DFT results

formula & symmetry & theory & volume [Å³/atom] & experimental value \\
\hline
Ga2S3 & Imm2, orthorhombic & DFT (r2SCAN) & 21.9 & Ga2S3 (Cc): volume = 21.34 Å³/atom (294 K, diffraction) \\
IrPd2Al2Pb & I4/mmm & DFT (r2SCAN) & 17.6 & - \\
K2Na12Li & P42/mnm, tetragonal & DFT (r2SCAN) & 41.0 & - \\
CdIn2Se4 & P4122, tetragonal & r2SCAN+rVV10 & 26.4 & - \\
Hf5Hg2B8 & P-3m1 & DFT (r2SCAN) & 12.1 & - \\
La5RuS4 & I4/m & DFT (r2SCAN) & 26.1 & - \\
Pd2S & P-3m1, trigonal & DFT (r2SCAN) & 15.7 & - \\
InSeF & C2/m & r2SCAN+rVV10 & 21.1 & - \\
Ni5Ta3O12 & P1, triclinic & DFT (r2SCAN) & 10.7 & - \\
LiCa2AlSi2 & Pmc21 & DFT (r2SCAN) & 20.8 & - \\
K2Ba3Ag18 & P6/mmm & r2SCAN+rVV10 & 27.7 & - \\
Sr2Ti6O13 & C2/m & r2SCAN+U & 12.4 & volume = 12.38 Å³/atom (diffraction) \\